Computed values

## Cu3Au-type MnNi3, under uniaxial strain of -2% in the [110] direction
r2SCAN meta-GGA results
remark: without LO-TO splitting
highest Γ-point phonon frequency: 310 cm⁻¹

## h-BN [P63/mmc], +1.5% uniaxial strain along [1-100]
r2SCAN+rVV10 results
remark: without LO-TO splitting
highest Γ-point phonon frequency: 1349 cm⁻¹
measured: unstrained BN (hexagonal layered (h-BN), P63/mmc): highest zone-centre phonon 1365 cm⁻¹ (powder, Raman spectroscopy)